First-principles data

RbCaSbI6 (P312) | PBEsol | cell volume per atom 46.8 A^3/atom
stannite Cu2HgSnSe4 | LDA | cell volume per atom 23.6 A^3/atom [expt.: volume 24.25 Å³/atom (diffraction)]
Pb2SnSTe2 (P3m1), (0001) plane strained biaxially by -0.8% | vdW-DF3-opt2 | cell volume per atom 30.5 A^3/atom
CsTlTiCl5Br (Imm2) | PBEsol | cell volume per atom 28.4 A^3/atom
tetradymite-type Sb2SeTe2, at p = 3 GPa | PBEsol+D3(BJ)-ATM | cell volume per atom 26.9 A^3/atom [expt.: Sb2SeTe2 (R-3m) at ambient pressure: volume 30.32 Å³/atom (302 K, diffraction)]
Ti4ZnCoN2 (Amm2), (010) plane strained biaxially by +1.2% | PBEsol | cell volume per atom 11.9 A^3/atom
MgGa2Se4 (I-4) | WC | cell volume per atom 25.3 A^3/atom
TlHI2 (I4/mcm) | TPSS | cell volume per atom 34.7 A^3/atom
GaAl3N3P (Cm) | LDA | cell volume per atom 12.5 A^3/atom
AgZn2GaSe4 (I-42m), -1.2% uniaxial strain parallel to [110] | r2SCAN+D4 | cell volume per atom 23.4 A^3/atom
VAu (P4/nmm) | PBEsol | cell volume per atom 15.0 A^3/atom
ScIr2Ga (Fm-3m), +2% biaxial strain in the (110) plane | r2SCAN | cell volume per atom 15.4 A^3/atom
NaAlAsH (P63mc), +2% uniaxial strain parallel to [11-20] | PBEsol | cell volume per atom 18.6 A^3/atom
CaAg2La (Fm-3m) | PBEsol | cell volume per atom 25.3 A^3/atom
Ga2Al4PNAs4 (Cm) | GFN1-xTB (tight binding) | cell volume per atom 20.2 A^3/atom
ordered Hf0.5Zr1.5Pd (P4mm) | r2SCAN | cell volume per atom 19.8 A^3/atom